First-principles data

r-BN in R3m, +1.5% uniaxial strain along [11-20] by TPSSh -> calculated smallest direct gap 5.627 eV [lab value: BN (hexagonal (layered), P63/mmc): smallest direct gap 6.42 eV (film, 300 K, photocurrent excitation spectroscopy)]
SrGaAlS4 in P4/nbm by r²SCAN -> hole mass (harmonic mean over directions) 0.905 m_e
ScAlN2 in R-3m, -2.4% uniaxial strain along [11-20] by HSE06 -> calculated band gap 1.9 eV
Cr1 Rb1 S2 in R3m, rhombohedral, (10-10) in-plane biaxial strain of +2%, no out-of-plane cell relaxation by r²SCAN -> lowest optical phonon at the zone centre (negative if imaginary) 76.80 cm⁻¹
La1 Li1 Te2 in R-3m, rhombohedral by LDA (VWN) -> hole mass (harmonic mean over directions) 0.691 m_e
ordered Hf₁.₅Ti₀.₅CN in P4mm, tetragonal by HSE12s -> calculated band gap 0.0 eV
Zn2STe in P3m1, -2.4% biaxial strain in the (11-20) plane by r²SCAN -> calculated smallest direct gap 0.689 eV
Ag1 In1 Mn1 Te3 in P1, triclinic, -1.5% isotropic strain within the (100) plane by r2SCANh -> net magnetic moment 0.0 μB per atom
CaAuF5 in P-1, -0.5% biaxial strain in the (001) plane by r²SCAN -> strain normal to the (001) plane 0.349 %
Ge1 N2 in Pa-3, cubic, in the SiN₂ lattice by PBEsol -> lowest optical phonon at the zone centre (negative if imaginary) 243.4 cm⁻¹
C3 N3 Nb4 Ta2 in P3m1, trigonal by vdW-DF-cx -> volume 11 Å³ per atom
Cl6 K1 Na2 Y1 in R3, rhombohedral by PET-OMAD-S (machine-learned potential) -> lowest optical phonon at the zone centre (negative if imaginary) 61.27 cm⁻¹
Ga1 Ge1 Ni1 in P4/nmm, tetragonal by PBEsol+DMFT -> largest lasting moment of a d shell in the paramagnet 0.028 μB, largest instantaneous moment of a d shell 0.969 μB, mass enhancement of the quasiparticles 1.109
ordered KGa₀.₅Al₀.₅O₂ in I-4, tetragonal by r²SCAN -> volume 15 Å³ per atom
Mo4 Ti1 in R-3m, rhombohedral by PBEsol (remark: without LO-TO splitting) -> highest zone-center phonon frequency 284 cm⁻¹
In1 Lu1 Se2 in R-3m, rhombohedral by r²SCAN (remark: without LO-TO splitting) -> highest zone-center phonon frequency 165 cm⁻¹